Simulation summary

Compound & Symmetry & Method & Result & measured \\
\hline
Fe$_{5}$ZrSi$_{3}$ (10$\bar{1}$0) & P6$_{3}$/m & DFT (r2SCAN) & E$_{surf}$ 1.99 J/m2 & - \\
chalcopyrite AgInSe2 & I-42d & hybrid DFT (HSE06) & calculated smallest direct band-gap energy E$_{g}$,dir 0.92 eV; calculated fundamental gap including spin–orbit effects 0.86 eV & band gap 1.18 eV, band gap 1.22 eV (chalcopyrite, 13 K, optical absorption) \\
Cr$_{3}$P & I$\bar{4}$ & DFT (r2SCAN) & maximum magnetic moment on an individual atom 2.78 μB; magnetization 0.00 T; unsigned degree of spin polarisation at E$_{F}$ 0.00 %; E(lowest non-FM order) − E(FM) -146 meV per magnetic atom & - \\
ordered Sr$_{0.2}$Ca$_{0.8}$O & R$\bar{3}$m & DFT (r2SCAN) & magnetization M 0.00 μB/atom & - \\